Simulation summary

Q: What does GGA-PBEsol give for hexagonal WO₃ [No. 191] (-0.8% uniaxial strain along [0001])?
A: The lattice constant a is 7.412 Å, the lattice constant c is 3.778 Å, the density is 6.426 g/cm³, the mean distance to the nearest neighbour is 1.898 Å, the shortest distance from W to its first shell of neighbours is 1.889 Å and the longest distance from W to its first shell of neighbours is 1.908 Å.
Experiment gives unstrained WO3 (P6/mmm) a = 7.298, c = 3.899 Å (diffraction). Experiment gives unstrained WO3 (α) a density of 7.29 g/cm³ (theoretical (X-ray) density).

Task: estimate the GGA-PBE result for Ga₂AlP₂As [No. 44].
Answer: bulk modulus 73 GPa

Q: What does GGA-PBEsol give for Ti₂ZrPb₃O₉ [No. 6] (remark: doubtful)?
A: The hole mass (harmonic mean over directions) is 0.508 m_e.

Q: What does GGA-PBEsol give for ordered Ge₀.₅Si₀.₅O₂ [No. 65] (on the lattice of SnSiO4) (remark: doubtful)?
A: The static dielectric constant is 25.1.